monoclinic scandium monogermanide (ScGe) [#11] | PET-OMAD-S (machine-learned potential) | highest zone-centre vibration of the computed cell 272.9 cm⁻¹
Zr6ScGa2O3 [C2/m] | r2SCAN meta-GGA | density of states within about 0.4 eV of the Fermi level 0.638 states/eV per atom
rhombohedral AlAs2B3P2 [#160] | WC (remark: doubtful: it includes the strain energy of another functional's geometry) | formation energy -0.1 eV/atom
orthorhombic As2CuReV2 [#74] | LAK (remark: doubtful: it includes the strain energy of another functional's geometry) | formation energy -0.2 eV/atom
1T-VSe2 [P-3m1], +1.6% biaxial strain in the (0001) plane | HSE06+D3(BJ) | calculated band gap 0.0 eV
magnetite (ferroferric oxide), 10 GPa | CHGNet 0.3.0 (machine-learned potential) (remark: without LO-TO splitting) | highest zone-center phonon 620 cm-1 [experiment: Fe3O4 (inverse spinel, Fd-3m) at ambient pressure: highest zone-centre phonon = 664.9 cm⁻¹ (A1g Raman mode, Raman spectroscopy)]
Ir5GaAl4 [P4/mmm] | DFT (PBEsol) | bulk modulus 246 GPa
Mg3Y [Pm-3m] | HSEsol | lowest optical phonon at the zone centre (negative if imaginary) 162.0 cm⁻¹
tetragonal cadmium aluminum selenide (CdAl2Se4) [#121] | HSE06 hybrid DFT | calculated smallest direct gap 2.750 eV [experiment: CdAl2Se4 (I-4): band gap = 3.07 eV (single crystal, 85 K, transmittance and reflectance)]
orthorhombic AgAu3 [#25], 3 GPa | HSE06 hybrid DFT (remark: without LO-TO splitting) | highest zone-center phonon 160 cm-1
rhombohedral HgPb3STe3 [#160] | DFT-LDA (remark: without LO-TO splitting) | highest zone-center phonon 183 cm-1
tetragonal LaOsSc [#129] | MS-B86bl | formation energy -0.2 eV/atom
TiFe2Si [Fm-3m] | r2SCAN meta-GGA | lattice constant a 5.645 Å | density 6.930 g/cm³ | mean distance to the nearest neighbour 2.444 Å [experiment: TiFe2Si (Fm-3m): a = 5.72 Å (film, X-ray diffraction)]
trigonal BaMgO8Si2Sr2 [#164], lattice fixed to that of BaCa2MgSi2O8 | CAM-B3LYP | calculated band gap 10.4 eV
LaHfNO2 [I212121] | DFT (PBEsol) | mean electronic relative permittivity 6.436 | long-wavelength refractive index (mean over directions) 2.537
tetragonal ordered Cd0.75Zn0.25Pt [#139] | HSE12s | calculated band gap 0.0 eV
cubic HfK2O6Ta [#225] | r2SCAN meta-GGA (remark: doubtful) | resistivity at 300 K 38 μΩ cm
hexagonal Al2GaN3 [#186] | HSE06 hybrid DFT | calculated smallest direct gap 4.629 eV [experiment: Al2GaN3 (alloy, P63mc): band gap = 4.87 eV (film, optical transmittance and reflectance)]
cubic Mg2OSc6 [#225] | DFT (PBEsol) | formation energy -0.7 eV/atom
monoclinic Al3C2NTi6 [#8] | HSE06 hybrid DFT | volume 13 Å³/atom
Si2GeC [C2/m] | r2SCAN meta-GGA | mean distance from Ge to its 4 nearest neighbours 2.270 Å | mean distance from C to its 4 nearest neighbours 1.976 Å
orthorhombic CuPdRhSc [#47] | HSE06 hybrid DFT (remark: doubtful: it includes the strain energy of another functional's geometry) | formation energy -0.8 eV/atom
InN [F-43m], +1% uniaxial strain along [110] | PET-MAD-S 1.6 (machine-learned potential) | energy relative to the unstrained cell 0.604 meV/atom | uniaxial stress, positive in tension 1.327 GPa
hexagonal GaZr3 [#194] | r2SCAN meta-GGA (remark: without LO-TO splitting) | highest zone-center phonon 230 cm-1
tetragonal ordered Mg0.5Cd0.5Se [#115] | PET-OMAD-S+D3(BJ) (machine-learned potential) | formation energy -0.8 eV/atom
gamma-titanium aluminide [#123], shear strain of +2.4% between the [001] and [110] directions | OFR2 | calculated band gap 0.0 eV [experiment: unstrained TiAl (phase not stated): band gap = 0 eV (metallic, no gap)]
orthorhombic AuPd3 [#65] | TM | volume 15 Å³/atom
monoclinic AlAuMg2Pd [#15] | WC | calculated band gap 0.0 eV
tetragonal Cd4PbSe5 [#82] | DFT (PBEsol) (remark: doubtful) | hole mass (harmonic mean over directions) 0.884 m_e
rhombohedral AlBN2 [#160] | DFT (PBEsol) | calculated smallest direct gap 3.639 eV
trigonal Al6N5P [#157], +1.2% (0001) biaxial strain | r2SCAN meta-GGA | lattice constant a 5.663 Å | lattice constant c 5.126 Å | density 3.066 g/cm³ | mean distance to the nearest neighbour 1.937 Å | shortest distance from Al to its first shell of neighbours 1.883 Å | longest distance from Al to its first shell of neighbours 2.010 Å
monoclinic As6Mg4TaV [#8] | r2SCAN meta-GGA | hole mass (harmonic mean over directions) 0.591 m_e